Calculated properties

- Be4Te3O in Amm2: TM volume 18.4 Å³ per atom
- MoNNb in P4/nmm, no. 129, +2% (001) biaxial strain, out-of-plane dimension fixed: WC density of states within about 0.2 eV of the Fermi level 0.338 states/eV per atom
- monoclinic InVO4 in C2/m: hybrid DFT (HSE06) theoretical smallest direct gap 4.678 eV
- NbRuZn2 in P4/mmm, no. 123: DFT (PBEsol) (remark: without LO-TO splitting) highest zone-center phonon frequency 266 cm⁻¹
- AgAlGeSeS3 in P1: DFT (PBEsol) mean electron effective mass 0.25 electron masses
- O6SeSr3 in R-3, no. 148: DFT (r2SCAN) formation energy -2.29 eV per atom
- MnNb2O6 in C2/m, no. 12: hybrid DFT (HSE06) volume 12.7 Å³ per atom [measured: MnNb2O6 (Pbcn): volume 11.73 Å³/atom (diffraction)]
- Hf2ZrRu3Fe3Si3 in Imm2: DFT (r2SCAN) volume 13.7 Å³ per atom